Calculated properties

MnFe2Al in P4/mmm by HISS → density of electronic states g(E) within roughly 0.2 eV on either side of the Fermi level 0.319 states/eV per atom, spin polarisation in the vicinity of the Fermi level -17.44 %, maximum site-projected spin moment 4.060 μB
Sr2FePbO6 in I4/m by CHGNet 0.3.0 (machine-learned potential) (remark: not the ground state) → atomic volume 14 Å3/atom
IrVGe in P-42m, #111, on the lattice of TaIrGe by HSE06 hybrid DFT → computed lowest direct bandgap 0.876 eV
Mg2GeO4 in Cmc21, #36, on the lattice of Mg2SiO4 by HSE06 hybrid DFT → computed lowest direct bandgap 6.163 eV [expt.: Mg2GeO4 (spinel, Fd-3m): optical gap 5.1 eV (film, spectroscopic ellipsometry)]
In3Sc4N7 in I4/mmm, #139, +1% biaxial strain in the (001) plane by r2SCAN meta-GGA → computed electronic band gap 0.9 eV
Ga3AlTe3Se in Cm, #8, -1% biaxial strain in the (001) plane by PBE0 → computed electronic band gap 2.1 eV
B2 Mo0.5W0.5 in Pm-3m, #221 by GW (G0W0@PBEsol) → computed electronic band gap 0.0 eV
V2TiHfSi4 in Pmmm, #47 by MACE-MPA-0 (machine-learned potential) → formation energy per atom -0.4 eV atom⁻¹
AsTe2 in C2/m, #12, -1% uniaxial strain along [100] by r2SCAN+D3(BJ) (remark: doubtful: the gap is so narrow that the bands may be crossed or inverted) → computed lowest direct bandgap 0.083 eV
Au4Ge in P4/nbm, #125 by rMS-RPBEl (remark: doubtful: it includes the strain energy of another functional's geometry) → formation energy per atom 0.0 eV atom⁻¹
CdPb3Se4 in Amm2, #38, at 3 GPa by evGW0@PBEsol (remark: doubtful) → imaginary refractive index (589 nm) 1.626
AuIrBa2 in R3m, #160 by SevenNet-l3i5 (machine-learned potential) → lowest q = 0 optical phonon frequency ν_opt (minus sign if imaginary) 53.53 cm-1
Sr3SiO in Imma, +1% biaxial strain in the (100) plane, other dimensions held by r2SCAN meta-GGA → strain energy 1.885 meV per atom, direction-averaged in-plane stress σip (positive for tension) 1.238 GPa
FeYO3 in R-3c, #167 by r2SCAN meta-GGA → unit-cell parameter a 5.504 Å, cell parameter along the c axis 13.00 Å, density 5.631 g/cc, mean nearest-neighbour distance 2.040 Å, minimum nearest-neighbour distance for Fe 2.000 Å [expt.: FeYO3 (perovskite, Pnma): density 5.667 g/cm³ (from unit-cell volume)]
Bi2FeSrO6 in R3, #146, +2% uniaxial strain along [0001] by r2SCAN meta-GGA → maximum site-projected spin moment 4.041 μB, strain energy 1.399 meV per atom, uniaxial stress (+ tensile, − compressive) 1.698 GPa
BeCdHgSe3 in P3m1, -1% biaxial strain in the (0001) plane by MVS → me* 0.16 m₀
ordered GaI0.5Br0.5 in C2/m, #12, -2.4% biaxial strain in the (001) plane by HSE06+D3 → unit-cell parameter a 8.711 Å, length of lattice vector b 4.511 Å, cell parameter along the c axis 14.74 Å, density 4.086 g/cc, mean nearest-neighbour distance 2.533 Å, minimum first-shell distance around Br 2.550 Å
AuGdOSe in P4/nmm, #129 by PBEsol+SOC (remark: doubtful: the gap is so narrow that the bands may be inverted) → me* 0.11 m₀
C8H12P4 in P-1, #2 by HSE06+BSE → binding energy Eb of the lowest-energy direct exciton 1.565 eV
HgCdTl4Si2Se8 in P-42m, #111, on the lattice of Tl4CdHgSi2Te8 by GW (G0W0@r2SCAN) → computed lowest direct bandgap 1.932 eV, median optical transition energy E_med 5.067 eV
Sn2Al2AgLiSe8 in Imm2, #44 by evGW0@PBEsol → photon energy at which the absorption coefficient reaches 10 μm⁻¹ 2.714 eV, spectral reflectance at 589 nm 24.46 %, optical constant n at 589 nm 2.910, imaginary refractive index (589 nm) 0.349, optical constant n at 193 nm 2.125, imaginary refractive index (193 nm) 2.336
Sn2Cu2Y in P4/nmm, #129, +2% biaxial strain in the (001) plane, other dimensions held by rMS-RPBEl (remark: doubtful) → density of electronic states g(E) within roughly 0.2 eV on either side of the Fermi level 0.323 states/eV per atom
HgTa2O6 in P42/mnm by BEEF-vdW → lowest q = 0 optical phonon frequency ν_opt (minus sign if imaginary) 38.33 cm-1
Ga2Li2Y in I4/mmm, #139 by DFT (PBEsol) → formation energy per atom -0.3 eV atom⁻¹
Ru2PtNiBa2Ge4 in P-4m2, #115, +2.25% biaxial strain in the (001) plane by optB88-vdW → density of electronic states g(E) within roughly 0.2 eV on either side of the Fermi level 0.456 states/eV per atom
Cu3K2RbP2 in R-3m, #166, +2.25% uniaxial strain along [11-20], other dimensions held by r2SCAN+rVV10 → computed lowest direct bandgap 1.442 eV
Ni3PdZr2HfSb4 in Pm, #6, +1.6% biaxial strain in the (001) plane by TPSS → density of electronic states g(E) within roughly 0.4 eV on either side of the Fermi level 0.493 states/eV per atom
As4SO7 in P-1 by r2SCAN+D3(BJ) → harmonic mean of the directional hole effective masses 1.567 m₀
B5NPAs3 in Imm2, #44 by r2SCAN meta-GGA → atomic volume 12 Å3/atom
C18H4Cl4As4S4 in P-1, #2 by r2SCAN+D3(BJ) → atomic volume 16 Å3/atom
CuSrSF in P4/nmm, #129 by HSE06 hybrid DFT → unit-cell parameter a 3.963 Å, cell parameter along the c axis 8.697 Å, density 4.918 g/cc, mean nearest-neighbour distance 2.447 Å [expt.: a = 3.956, c = 8.659 Å (diffraction)]
W5SiN6 in P3m1 by r2SCAN meta-GGA → density 12.69 g/cc, mean nearest-neighbour distance 1.935 Å, unit-cell parameter a 2.885 Å, cell parameter along the c axis 18.72 Å, mean distance d_avg of the 4 nearest atoms from the Si site 1.746 Å